DFT results

Compound	Space group	System	Method	Remark	Highest zone-center phonon [cm-1]	experiment
ordered Ba$_{3}$In$_{0.5}$Ga$_{0.5}$O$_{5}$	I-42m	+1.5% (001) biaxial strain	r2SCAN	without LO-TO splitting	625	-
CdS	P3$_{1}$21	-	HSE06	doubtful; without LO-TO splitting	299	CdS (F-43m): highest zone-centre phonon 246 cm⁻¹ (film, 4.1 nm, 100 K, in situ resonant Raman)
rhombohedral BaTiO$_{3}$	-	-	r2SCAN	without LO-TO splitting	524	highest zone-centre phonon 522 cm⁻¹ (single crystal, Raman scattering)
delta-Al$_{3}$Ni$_{2}$	-	-1% [11-20] uniaxial strain	HSE06	without LO-TO splitting	377	-